When InFeNP (space group Pmm2) (+3% biaxial (001) strain at constant perpendicular cell length) is calculated with r2SCAN, the N(E) within ~0.2 eV of EF is 0.542 states/eV per atom and the Fermi-surface average of vF is 3.696 10⁵ m/s.

We ran LDA on TiMo2Si6 (space group C222) (+3% shear strain between [010] and [001]) and found that its N(E) within ~0.2 eV of EF is 0.373 states/eV per atom, its ΔE vs. the undeformed cell is 5.679 meV/atom and its shear stress σs is 4.562 GPa.

When Ga2AlSbAs2 (space group Pm) is calculated with MACE-MPA-0 (machine-learned potential), the GH is 28.57 GPa, the aggregate Young's modulus Y (VRH) is 73.57 GPa, the Poisson's ratio νH in the Hill approximation is 0.287, the empirically estimated Vickers hardness is 4.314 GPa, the longitudinal wave velocity of the polycrystalline aggregate is 4.488 km/s and the speed of sound (shear waves, polycrystal) is 2.451 km/s.

We ran SevenNet-0 (machine-learned potential) on KAuC2N2 (space group R-3) and found that its atomic volume is 24.3 Å3/atom. When it is measured, the volume is 22.41 Å³/atom (diffraction).